Cs2SeS2 (Cmc21) by DFT (PBEsol) => formation energy -0.87 eV per atom
PtPd6Ag (Fm-3m) by SevenNet-l3i5 (machine-learned potential) => shear modulus (Hill average) 49.74 GPa, Young's modulus (Hill average) 135.7 GPa, elastic constant C11 200.6 GPa, elastic constant C12 149.0 GPa, elastic constant C44 77.08 GPa, Poisson's ratio (Hill average) 0.364
PbMnAg2Se4 (I-42m) by HSE06 hybrid DFT (remark: without LO-TO splitting) => highest zone-center phonon 211 cm⁻¹
Au2CuSbSe4 (I-42m), at 1.5 GPa by MACE-MPA-0 (machine-learned potential) (remark: without LO-TO splitting) => highest zone-center phonon 169 cm⁻¹
In2GeTe (I-42d), under biaxial strain of -1.6% in the (001) plane by r2SCAN meta-GGA => strain normal to the (001) plane 1.666 %
Se (C2/m) by HSE03 => calculated band gap 0.00 eV; vs measured: Se (hexagonal, P3121): band gap = 1.79 eV (polycrystal, 298 K, indirect, from fit to absorption edge, photovoltaic absorption edge)
Ga3InNSb3 (Cm) by DFT (PBEsol) => formation energy 0.16 eV per atom
Cs2TeN2 (R-3m) by AM05 (remark: without LO-TO splitting) => highest zone-center phonon 2117 cm⁻¹
LaAu2Al (R-3m) by DFT (PBEsol) => volume 22.0 Å³ per atom
CuPt2Zr (I4/mmm) by TM => density of states within about 0.2 eV of the Fermi level 0.396 states/eV per atom, mean Fermi velocity 5.499 10⁵ m/s
wurtzite ZnTe (P6_3mc), -1.5% axial strain in the [11-20] direction by DFT (PBEsol) (remark: without LO-TO splitting) => highest zone-center phonon 186 cm⁻¹; vs measured: unstrained ZnTe (zinc blende, F-43m): highest zone-centre phonon = 177 cm⁻¹ (single crystal, 300 K, off-resonance Raman)
AlFeMn2 (P4/mmm) by r2SCAN meta-GGA (remark: doubtful: it relaxed to a cell whose proportions differ from the given one's by over 8%) => elastic constant C12 113.4 GPa, elastic constant C13 108.5 GPa, elastic constant C33 161.6 GPa, elastic constant C44 135.0 GPa, largest spin moment on one atom 3.440 μB, Poisson's ratio (Hill average) 0.263
Sn3Si4Ge7 (R3m) by r2SCAN+SOC => density of states within about 0.4 eV of the Fermi level 0.050 states/eV per atom
Ca3Sn (Pm-3m) by r2SCAN meta-GGA (remark: doubtful) => mean Fermi velocity 1.740 10⁵ m/s
Ga2In2N3As (Pmm2), under biaxial strain of +3.6% in the (010) plane by MS2 => density of states within about 0.2 eV of the Fermi level 0.143 states/eV per atom
In2Te (R-3m), P = 8 GPa by DFT (PBEsol) => calculated band gap 0.00 eV